Simulation summary

Crystal	Space group	System	measured	Functional	Remark	Result
γ-gallium selenide	-	nanosheet, number of layers: 1	GaSe (P-6m2): ionisation energy = 5.4 eV (ultraviolet photoemission in ultrahigh vacuum)	DFT-LDA	-	ionization energy 6.07 eV
Ir<sub>3</sub>Ni<sub>2</sub>	C2/m	(100) slab, film thickness 7.5 Å	-	GGA-PBEsol	-	work function 5.47 eV
LaYO3	P3m1	(11-20) surface, 5.7 Å film	-	GGA-PBE	doubtful: it includes the strain energy of another functional's geometry	surface energy 1.11 J/m2
Bi<sub>3</sub>Sb<sub>3</sub>Se<sub>4</sub>Te<sub>5</sub>	P1	Bi<sub>Te</sub>[0] (next to 1 Bi and 2 Sb), 30-atom supercell, referenced to the pure elements	-	PBE+D3	doubtful: it includes the strain energy of another functional's geometry	defect formation energy 0.57 eV
HfZrSSe<sub>3</sub>	P3m1	-	-	HSE06 hybrid DFT	-	calculated widest gap near the Fermi level 0.918 eV; calculated gap between filled and empty levels 0.918 eV
protactinium diantimonide (PaSb<sub>2</sub>)	P4/nmm	(100) slab, film thickness 10.7 Å	-	GGA-PBEsol	-	calculated band gap 0.00 eV
magnesium metavanadate (MgV<sub>2</sub>O<sub>6</sub>)	C2/m	Mg<sub>V</sub>[0], 27-atom supercell, referenced to the pure elements	-	r2SCAN meta-GGA	-	defect formation energy 4.99 eV
Al4Zr2C5	R-3m	neutral Al vacancy (site 1 of 2), 44-atom cell	-	r2SCAN meta-GGA	-	density of states within about 0.4 eV of the Fermi level 0.097 states/eV per atom